First-principles data

[DFT (r2SCAN)] Zr2TiAu (P4/mmm), +1.6% biaxial strain in the (100) plane: lattice constant c = 8.210 Å, ρ = 8.711 g cm⁻³, mean distance to the closest neighbouring atom = 3.022 Å, minimum distance from Au to its nearest neighbors = 3.015 Å, longest Au bond length in the first coordination shell = 3.200 Å, perpendicular strain ε⊥ along the (100) normal = -1.584 %
[DFT (r2SCAN)] Li₃PTe₄ (#121) (remark: doubtful: two programs disagree under PBEsol): lattice constant c = 11.20 Å
[r2SCAN+D3(BJ)] MgTe (#166), -1% [112̄0] uniaxial strain: lattice constant c = 21.34 Å, ρ = 3.858 g cm⁻³, mean distance to the closest neighbouring atom = 2.774 Å, minimum distance from Mg to its nearest neighbors = 2.774 Å, longest Mg bond length in the first coordination shell = 2.883 Å, avg. transverse strain εT = 0.343 %; vs measured: unstrained MgTe (wurtzite, P63mc): density 3.85 g/cm³
[DFT (r2SCAN)] kesterite SnZnCu₂Se₄, -0.5% (100) biaxial strain: lattice constant c = 11.33 Å, ρ = 5.655 g cm⁻³, mean distance to the closest neighbouring atom = 2.437 Å, minimum distance from Sn to its nearest neighbors = 2.582 Å, longest Sn bond length in the first coordination shell = 2.582 Å, perpendicular strain ε⊥ along the (100) normal = 0.618 %; vs measured: unstrained SnZnCu2Se4 (I-4): a = 5.68, c = 11.36 Å; unstrained SnZnCu2Se4 (tetragonal, I-4): density 5.68 g/cm³
[DFT (r2SCAN)] CsKRb2Mg4P4 (I4mm), +2% biaxial strain in the (100) plane: lattice constant c = 16.42 Å, ρ = 2.788 g cm⁻³, mean distance to the closest neighbouring atom = 2.927 Å, minimum distance from Rb to its nearest neighbors = 3.485 Å, longest Rb bond length in the first coordination shell = 4.524 Å, perpendicular strain ε⊥ along the (100) normal = -0.584 %
[DFT (r2SCAN)] MgZnSe2 (R-3m), -3.6% biaxial strain in the (10-10) plane: lattice constant c = 18.00 Å, ρ = 5.467 g cm⁻³, mean distance to the closest neighbouring atom = 2.596 Å, minimum distance from Zn to its nearest neighbors = 2.570 Å, longest Zn bond length in the first coordination shell = 2.784 Å, perpendicular strain ε⊥ along the (101̄0) normal = 3.083 %
[DFT (r2SCAN)] GaBP₂ (#115), -1.6% [100] uniaxial strain: lattice constant c = 5.166 Å, ρ = 3.822 g cm⁻³, mean distance to the closest neighbouring atom = 2.101 Å, minimum distance from P to its nearest neighbors = 2.034 Å, longest P bond length in the first coordination shell = 2.292 Å, avg. transverse strain εT = 0.257 %
[DFT (r2SCAN)] ScAlN2 (R-3m), -0.8% uniaxial strain along [11-20]: lattice constant c = 14.79 Å, ρ = 4.232 g cm⁻³, mean distance to the closest neighbouring atom = 2.105 Å, minimum distance from Al to its nearest neighbors = 2.074 Å, longest Al bond length in the first coordination shell = 2.098 Å, avg. transverse strain εT = 0.174 %
[hybrid DFT (HSE06)] Cs4ZnSb2 (R-3m) (remark: doubtful: two programs disagree under PBEsol): lattice constant c = 30.46 Å
[DFT (PBEsol)] InZn₂AuLa (#22): lattice constant c = 11.02 Å, ρ = 9.289 g cm⁻³, mean distance to the closest neighbouring atom = 2.691 Å, average distance between In and its 4 nearest neighbours = 2.667 Å
[DFT (r2SCAN)] Ga₄AuAg (#123) (remark: doubtful: two programs disagree under PBEsol): lattice constant c = 6.201 Å
[DFT (r2SCAN)] TiSiC₂ (#115), +1.6% [100] uniaxial strain: lattice constant c = 4.587 Å, ρ = 3.501 g cm⁻³, mean distance to the closest neighbouring atom = 1.945 Å, minimum distance from C to its nearest neighbors = 1.911 Å, longest C bond length in the first coordination shell = 2.037 Å, avg. transverse strain εT = -0.359 %